Calculated properties

compound; symmetry; case; method; remark; result; experimental value
aluminium arsenide; P42/mnm; -; r2SCAN meta-GGA; -; volume 24 Å³/atom; AlAs (F-43m): volume = 22.67 Å³/atom (diffraction)
MgH4O2Br2; C2/m; with the lattice vectors of MgH4O2I2; r2SCAN meta-GGA; -; static dielectric constant 8; -
ordered CuIn0.5Ga0.5Te2; I-4; -; DFT (PBEsol); -; volume 28 Å³/atom; -
YTiGe; P4/nmm; -; r2SCAN meta-GGA; without LO-TO splitting; highest zone-center phonon 275 cm-1; -
Nb3V; P4/mmm; -; DFT (PBEsol); -; resistivity at 300 K 26 μΩ cm; -
Li2CdSiSe2STe; Cm; +0.8% biaxial strain in the (001) plane; r2SCAN meta-GGA; -; static dielectric constant 9; -
Nb4B2SnS; P-6m2; -; r2SCAN meta-GGA; -; resistivity at 300 K 23 μΩ cm; -
ordered Zn0.75Hg0.25S0.75Te0.25; Pmm2; with the lattice vectors of Cd3HgS3Te; r2SCAN meta-GGA; without LO-TO splitting; highest zone-center phonon 243 cm-1; -
ordered In0.75Al0.25P0.25As0.75; R3m; uniaxially strained by +3% along [1-100]; r²SCAN+D4; -; volume 26 Å³/atom; -
HfZnN2; I41/amd; -; MS0; -; electron effective mass 0.22 m_e; -
InZnSm2; P4/mmm; -; DFT (PBEsol); without LO-TO splitting; highest zone-center phonon 126 cm-1; -
Zn5Mg2Te7; R3m; -; r2SCAN meta-GGA; -; electron effective mass 0.14 m_e; -
Ba2Zn2GePb; Amm2; -; r²SCAN+rVV10; -; volume 30 Å³/atom; -
CuSr2Si; R3m; with the lattice vectors of Sr2CuGa; DFT-LDA; -; "density of states within about 0.2 eV of the Fermi level 0.858 states/eV per atom; largest spin moment on one atom 0.000 μB"; -
Pt5Ag; P4/mmm; -; EAM (force field); -; volume 15 Å³/atom; -
copper selenophosphate; P-43m; -; r2SCAN meta-GGA; without LO-TO splitting; highest zone-center phonon 319 cm-1; -
Pt2AgSi; C2/m; with the lattice vectors of RhPt2Si; DFT-LDA; -; theoretical band gap 0.0 eV; -
Mo4RuNb; Cmm2; -; r²SCAN+D3(BJ)-ATM+SOC; -; volume 16 Å³/atom; -
RbBiSTe; R3m; -; r2SCAN meta-GGA; -; volume 34 Å³/atom; -
ordered Mg0.75Zn0.25Se; Amm2; ε_biax = +2% in the (010) plane; r2SCAN meta-GGA; -; theoretical band gap 2.5 eV; -
ordered TaTiGe0.5Si0.5; P4mm; with the lattice vectors of Ta2V2GeSi; r2SCAN meta-GGA; -; "resistivity from phonons at 300 K (in the basal plane) 13.66 μΩ cm; resistivity from phonons at 300 K (along c) 37.73 μΩ cm; electron-phonon coupling constant λ 0.282; electrons' mean free path at 300 K 7.731 nm"; -
cupric selenite; P-1; pressure: 2 GPa; HSE03; not the ground state; magnetic moment 0.2 μB/atom; CuSeO3 (Pnma) at ambient pressure: saturation moment per atom = 0.14 μB (powder, magnetometry)
V2MoO8; Cmm2; +2% uniaxial strain along [100]; DFT (PBEsol); without LO-TO splitting; highest zone-center phonon 961 cm-1; -
full-Heusler AlCo2Mn; -; ε_biax = -0.8% in the (001) plane; r2SCAN meta-GGA; -; magnetic moment 1.0 μB/atom; AlCo2Mn (Fm-3m): net moment = 1 μB/atom (at 4.2 K, by magnetometry, on a polycrystal)